[HISS] ScMoO4F [C2/m], (110) surface, 10.5 Å film: calculated band-gap energy = 6.03 eV
[r2SCAN+rVV10] CsK2OsO4 [I-4m2]: magnetic moment = 0.12 μB/atom
[r2SCAN+rVV10] Pb2BiAuS3Te2 [Pmmn]: a-axis length = 4.083 angstrom, cell length b = 12.38 angstrom, c lattice constant = 9.440 angstrom [experiment: a = 4.1, b = 12.372, c = 9.344 Å (293 K, diffraction, on the paper's own axes)]
[r2SCAN+rVV10] ZrNi₂Sn [P6₃/mmc], (101̄0)-oriented surface, 11.0-Å-thick slab: electronic density of states near the Fermi level (within about 0.2 eV) = 0.744 states/eV per atom
[SevenNet-l3i5 (machine-learned potential)] NiAgCu12Ge2 [Imm2]: formation energy per atom = 0.03 eV atom⁻¹
[LC-ωPBE] sodium tantalate (NaTaO₃) [Cmcm]: calculated largest E_g near the Fermi energy = 9.259 eV, calculated energy gap between occupied and unoccupied states = 9.259 eV [experiment: NaTaO3 (phase not stated): band gap 4.0 eV (powder, NiO-loaded photocatalyst)]
[GGA-PBEsol] IrRhSn [Pnma]: electronic density of states near the Fermi level (within about 0.4 eV) = 0.650 states/eV per atom, shear modulus (VRH average) = 77.22 GPa, Hill Young's modulus E_H = 208.0 GPa, E_mix (ref. Rh₂Sn and Ir₂Sn, both Pnma) = 4.565 meV per atom, Hill-averaged Poisson ratio = 0.347, polycrystalline longitudinal sound velocity = 4.746 km s⁻¹
[GGA-PBEsol] ReGa₃ [P4₂/mnm], (100)-oriented surface, 16.2-Å-thick slab: specific surface energy = 1.85 J m-2
[WC] zirconium germanate (ZrGeO₄) [C2/c], Zr-site Ru, 1 in every 4 substituted (remark: doubtful: it includes the strain energy of another functional's geometry): energy of substitution = 10.25 eV
[HSE] Hf₄Sb₂AsP [P3̄m1], (112̄0)-oriented surface, 7.6-Å-thick slab: electronic density of states near the Fermi level (within about 0.2 eV) = 0.432 states/eV per atom
[HSE] B4 zinc oxide, Zn-site Rh, 1 in every 18 substituted: calculated largest E_g near the Fermi energy = 1.843 eV, calculated energy gap between occupied and unoccupied states = 1.843 eV, net spin magnetisation per cell = 3 μB, largest atomic spin magnetic moment = 2.260 μB [experiment: undoped ZnO (wurtzite, P63mc): band gap 3.38 eV]
[HSEsol] PtSbSe [Pmn2₁], (010)-oriented surface, 15.5-Å-thick slab: calculated band-gap energy = 0.00 eV
[HSE] PtAu3 [Pmm2]: electronic density of states near the Fermi level (within about 0.4 eV) = 0.309 states/eV per atom
[r²SCAN] BaSrPdAl [R3m]: formation energy per atom = -0.48 eV atom⁻¹
[r²SCAN] SrLa₂InN [P2/m], In-site Pb, 1 in every 6 substituted: electronic density of states near the Fermi level (within about 0.4 eV) = 0.420 states/eV per atom
[r²SCAN] MnFe₁₄Zn [Cmmm], neutral vacancy on the Fe sublattice (site 1 of 6), 32-atom simulation cell: mean outward relaxation of the nearest neighbours around the defect = -0.138 angstrom, displacement d_max of the most displaced host atom = 0.199 angstrom
[PBEsol+SOC] Sb₂VO₅ [P1̄]: largest atomic spin magnetic moment = 0.874 μB, largest absolute orbital contribution to an atom's magnetic moment = 0.009 μB
[GGA-PBEsol] Ta2MoOs [Fm-3m]: volume = 16.0 Å3/atom
[optB88-vdW] NbWMo₂Se₈ [Imm2], neutral W on the Se site (site 2 of 4), 24-atom simulation cell: electronic density of states near the Fermi level (within about 0.4 eV) = 0.432 states/eV per atom
[r²SCAN] Fr₂Na₃Br₅ [C2/m], (010)-oriented surface, 4.7-Å-thick slab: calculated E_g (direct) = 4.603 eV
[r²SCAN] Ir3Rh2 [I4/mmm], Mn substituting for Rh, 1 in 10: energy of substitution = -0.82 eV
[GGA-PBEsol] Y2Hf3Zn2 [R3m], Cd substituting for Zn (next to 4 Hf, 4 Y and 3 Zn), 1 in 8: energy of substitution = 0.29 eV
[GGA-PBEsol] In2GaAs2Sb [P-3m1]: volume = 22.8 Å3/atom
[GAM] TaW₂SnS₈, S-site Cl (next to 3 W) in a sheet, 1 in every 32 substituted: electronic density of states near the Fermi level (within about 0.4 eV) = 0.276 states/eV per atom
[r2SCAN+D3(BJ)-ATM] CaGa₂SnO₆ [R3̄]: mean high-frequency relative permittivity = 3.333, long-wavelength refractive index n_∞ averaged over polarisation directions = 1.826, extraordinary minus ordinary refractive index = -0.186
[r2SCAN+SOC] K2ZrTaO6 [Fm-3m], neutral Zr vacancy, 40-atom cell, from the pure elements (remark: doubtful: it includes the strain energy of another functional's geometry): formation energy E_f = 19.39 eV
[r2SCAN+D3(BJ)] LaCuO₃ [Pbcm], (110)-oriented surface, 7.6-Å-thick slab: CBM depth below vacuum = 3.59 eV
[r²SCAN] columbite titanium dioxide, Ti-site Er, 1 in every 16 substituted: calculated largest E_g near the Fermi energy = 1.703 eV, calculated energy gap between occupied and unoccupied states = 0.416 eV [experiment: TiO2 (Pbcn): optical gap 3.18 eV (nanostructure, roughly, taken as an indirect gap, at an unstated temperature, by EELS and diffuse reflectance, on a nanocrystalline powder)]
[r²SCAN] SrRh2B2 [Fddd]: a-axis length = 6.033 angstrom, cell length b = 9.396 angstrom, c lattice constant = 10.64 angstrom [experiment: a = 5.989, b = 9.399, c = 10.672 Å (diffraction, on the paper's own axes)]
[rVV10] In₇NiSe₈ [Cm], large pair separation (remark: doubtful: the cells may differ in a second way, such as a distortion that only some of them made, so their differences needn't come from the stated change): defect pairing energy (negative when pairing is favourable) = -0.087 eV
[GGA-PBEsol] rock-salt niobium carbide [Fm3̄m], Nb-site Rh, 1 in every 27 substituted: electronic density of states near the Fermi level (within about 0.4 eV) = 0.401 states/eV per atom
[HSE] BaAu₃Si [R3m] (remark: doubtful: it includes the strain energy of another functional's geometry): formation energy per atom = -0.54 eV atom⁻¹